{"compound": "erniggliite (Tl2As2SnS6)", "system": "+0.5% [0001] uniaxial strain", "method": "MACE-MPA-0 (machine-learned potential)", "energy relative to the unstrained cell [meV/atom]": 0.066, "uniaxial stress, positive in tension [GPa]": 0.153}
{"compound": "Li6Pb5Al", "space_group": "P3m1", "method": "PET-MAD-S 1.6 (machine-learned potential)", "volume [Å³ per atom]": 21.9}
{"compound": "CoCu2", "space_group": "Fm-3m", "method": "PET-OMat-S (machine-learned potential)", "shear modulus (Hill average) [GPa]": 11.14, "Young's modulus (Hill average) [GPa]": 32.29, "elastic constant C11 [GPa]": 117.2, "elastic constant C12 [GPa]": 102.9, "elastic constant C44 [GPa]": 14.99}
{"compound": "Sn3GeSi2N8", "space_group": "Pm", "system": "+2% biaxial strain in (100), no Poisson relaxation", "method": "DFT-LDA", "computed band gap [eV]": 0.93}
{"compound": "TaWSe4", "space_group": "P-6m2", "system": "+1.5% uniaxial strain along [11-20]", "method": "rev-vdW-DF2", "density of states within about 0.2 eV of the Fermi level [states/eV per atom]": 0.419}
{"compound": "silver nitrate (AgNO3)", "space_group": "R-3c", "method": "DFT (PBE)", "volume [Å³ per atom]": 13.9, "lab value": "AgNO3 (Pbca): volume = 12.97 Å³/atom (diffraction)"}
{"compound": "TaNb3O8", "space_group": "Cmmm", "system": "+3.6% shear strain between [010] and [100]", "method": "r2SCAN meta-GGA", "mean distance to the nearest neighbour [Å]": 1.999, "shortest distance from Nb to its first shell of neighbours [Å]": 1.946, "longest distance from Nb to its first shell of neighbours [Å]": 2.177}
{"compound": "Mg4WSiO8", "space_group": "P3m1", "system": "on the lattice of Mg4GeSiO8", "method": "DFT (PBEsol)", "density of states within about 0.4 eV of the Fermi level [states/eV per atom]": 0.420}